First-principles data

## magnesium telluride (MgTe) (R-3m)
r2SCAN+D3(BJ) results
remark: without LO-TO splitting
highest zone-center phonon frequency: 261 cm⁻¹

## Ba2Sc2O5 (barium scandium oxide) (P4/mmm)
PBEsol results
shear modulus (Hill average): 47.33 GPa
Young's modulus (Hill average): 125.1 GPa
elastic constant C11: 175.8 GPa
elastic constant C12: 142.9 GPa
elastic constant C13: 68.22 GPa

## GeSi7C2 (R3m), at 2 GPa
r2SCAN+SOC results
density of states within about 0.2 eV of the Fermi level: 0.074 states/eV per atom

## HfPbSi2CGe3 (Cm)
r2SCAN results
volume: 20.9 Å³ per atom

## Ag2HgSnSe2Te2 (Fmm2)
PBEsol results
remark: without LO-TO splitting
highest zone-center phonon frequency: 200 cm⁻¹

## CaCo2Si2 (I4/mmm), -1.2% biaxial strain in the (001) plane
PET-MAD-S 1.6 (machine-learned potential) results
remark: without LO-TO splitting
highest zone-center phonon frequency: 403 cm⁻¹

## SrLa2Hg3 intermetallic (P4/mmm)
PBEsol results
formation energy: -0.57 eV per atom

## MgCdPd3Si (R3m), +1.6% uniaxial strain along [1-100], other dimensions held
LDA results
density of states within about 0.2 eV of the Fermi level: 0.224 states/eV per atom

## PdSn2 intermetallic (Fm-3m)
PBEsol results
elastic constant C44: 20.96 GPa
Poisson's ratio (Hill average): 0.388
longitudinal speed of sound in a polycrystal: 3.800 km/s
transverse speed of sound in a polycrystal: 1.628 km/s
elastic Debye temperature: 194.7 K
measured: PdSn2 (tetragonal, I41/acd): Debye temperature = 172.2 K (calorimetric, low-temperature heat capacity)

## SrCaNH (R3m)
PBEsol results
remark: doubtful
hole mass (harmonic mean over directions): 3.344 m_e

## BaLaCu2As2 (barium lanthanum copper arsenide) (P-3m1)
r2SCAN results
volume: 23.2 Å³ per atom

## Al2S2Se (Imm2)
HSE06 results
remark: doubtful: it includes the strain energy of another functional's geometry
formation energy: -1.10 eV per atom